DFT results

compound	symmetry	case	functional	atomic volume [Å3/atom]	expt.
Pt3Fe	P4/mmm	+1.6% [001] uniaxial strain	PBEsol	14.4	unstrained Pt3Fe (Pm-3m): volume 14.42 Å³/atom (diffraction)
NbRuO4	Cmmm	-1.2% [010] uniaxial strain	MACE-MPA-0 (machine-learned potential)	11.6	-
MoWO6	Imma	(100) plane strained biaxially by -0.5%	PBEsol	13.8	-
Ga4InAlN6	Cm	-	SevenNet-l3i5 (machine-learned potential)	12.2	-